DFT results

| Formula | Symmetry | Case | Theory | Remark | Result | observed |
|---|---|---|---|---|---|---|
| TlCuHfSe3 | Cmcm | holes | r2SCAN+SOC | The undoped crystal's own electrons and holes change the coefficient by 10 μV/K or more up to 10¹⁸ per cm³ at 600 K and up to 10¹⁹ at 900 K, and the second set's often at heavier doping and lower temperature too. Those values hang on the gap, and on giving electrons and holes the same relaxation time. r2SCAN usually makes a gap too narrow. HSE06 gives these bands a gap of 1.19 eV | thermopower S with 1e+18 carriers/cm³ at 300 K 503 μV/K; thermopower S with 1e+19 carriers/cm³ at 300 K 306 μV/K; thermopower S with 1e+20 carriers/cm³ at 300 K 120 μV/K; thermopower S with 1e+21 carriers/cm³ at 300 K 22 μV/K | - |
| La2Bi4O9 | #5 | - | r2SCAN+SOC | - | carrier concentration n = p in the undoped material at 900 K 3e+15 per cm³ | - |
| CsLiF2 | #15 | - | r2SCAN meta-GGA | - | one-dimensional rms displacement of Cs atoms at 298 K 0.144 Å; one-dimensional rms displacement of Li atoms at 298 K 0.133 Å; one-dimensional rms displacement of F atoms at 298 K 0.156 Å | - |
| CaSnN2 | #166 | - | r2SCAN meta-GGA | - | Ca-projected mean phonon frequency 235 cm^-1; Sn-projected mean phonon frequency 176 cm^-1; N-projected mean phonon frequency 457 cm^-1 | - |
| Na2Ga2GeS6 | #43 | - | r2SCAN meta-GGA | - | mean atomic volume 24 Å3/atom | volume = 23.31 Å³/atom (293 K, diffraction) |
| Y4C3 | I-43d | - | HSE06+SOC | - | Seebeck coefficient at zero doping and 600 K with 1/τ(E) ∝ DOS(E) 321 μV/K; Seebeck coefficient at zero doping and 900 K with 1/τ(E) ∝ DOS(E) 293 μV/K | - |
| 2H-tin disulfide | - | - | r2SCAN+rVV10 | - | nearest-neighbour Sn–S distance 2.57 Å | - |
| CeCuH4 | #40 | for T = 300 K | r2SCAN meta-GGA | - | median heat-carrier MFP 43 nm; median group velocity of heat-carrying phonons 2.5 km s⁻¹; median phonon lifetime (heat-carrying modes) 17 ps | - |